When the (112) surface of ScHg2Sn (space group I4/mmm) is calculated with r²SCAN+rVV10, the work function is 4.0 eV.
When the (10-14) surface of Th2NiP2 (space group P63/mmc) (no spin) is calculated with r²SCAN, the work function is 3.1 eV.
When Fe6Al2C(311) (space group Fm-3m) is calculated with GGA-PBEsol, the work function is 4.6 eV.
We ran r²SCAN on the (001) surface of Ni4GaAl2 (space group I4/mmm) (no spin) and found that its work function is 4.2 eV.
When the (114) surface of CrTh2N4 (space group I4/mmm) (no spin) is calculated with GGA-PBEsol, the work function is 3.3 eV.
When Zr3TaTc4C4(100) (space group Pma2) is calculated with GGA-PBEsol, the work function is 4.2 eV.
We ran r²SCAN on the (001) surface of SmScFe2Si2 (space group P4/nmm) and found that its work function is 2.5 eV.
We ran r²SCAN on Ti2V3N5(010) (space group C2/m) and found that its work function is 3.1 eV.
When In2Zr3TiS8(0001) (space group R-3m) is calculated with r²SCAN, the work function is 4.0 eV.
When Co6NiGe(110) (space group Fm-3m) is calculated with r²SCAN, the work function is 4.4 eV.
When Co2NiZnGa2(10-13) (space group P-3m1) is calculated with r²SCAN, the work function is 4.7 eV.
We ran r²SCAN on MnRhSi(112) (space group Pnma) and found that its work function is 4.6 eV.
We ran r²SCAN on Ti2Mn4AlSi(112) (space group P4/mmm) and found that its work function is 4.2 eV.
We ran r²SCAN on the (110) surface of chromium nitride (CrN) (space group F-43m) and found that its work function is 4.0 eV.
We ran r²SCAN on C15 ScFe2(100) and found that its work function is 3.5 eV.
We ran r²SCAN+rVV10 on CsRb2I2(01-13) (space group P-3m1) and found that its work function is 1.9 eV.
When the (211) surface of Ta2V4InSn (space group P4/mmm) is calculated with r²SCAN, the work function is 3.9 eV.
When Mn2CoZn(221) (space group P42/mnm) is calculated with r²SCAN, the work function is 4.5 eV.
When Mn2Pd6B(201) (space group P4/mmm) is calculated with r²SCAN, the work function is 4.8 eV.
We ran r²SCAN on Fe5PdGa6(112) (space group Immm) and found that its work function is 4.4 eV.
When NiPd5P(111) (space group P4/mmm) is calculated with r²SCAN, the work function is 4.9 eV.
When the (111) surface of CoNi4Pt (space group Cmmm) is calculated with r²SCAN, the work function is 4.5 eV.
When the (112) surface of manganese monogermanide (MnGe) (space group P4/mmm) is calculated with r²SCAN, the work function is 4.2 eV.
When the (100) surface of nickel ditelluride (NiTe2) (space group Fd-3m) (spin polarization neglected) is calculated with r²SCAN+rVV10, the work function is 4.9 eV. As measured, NiTe2 (P-3m1) has a work function of 4.5 eV (single crystal, (0001) face, 300 K, low-energy cutoff in two-photon photoemission).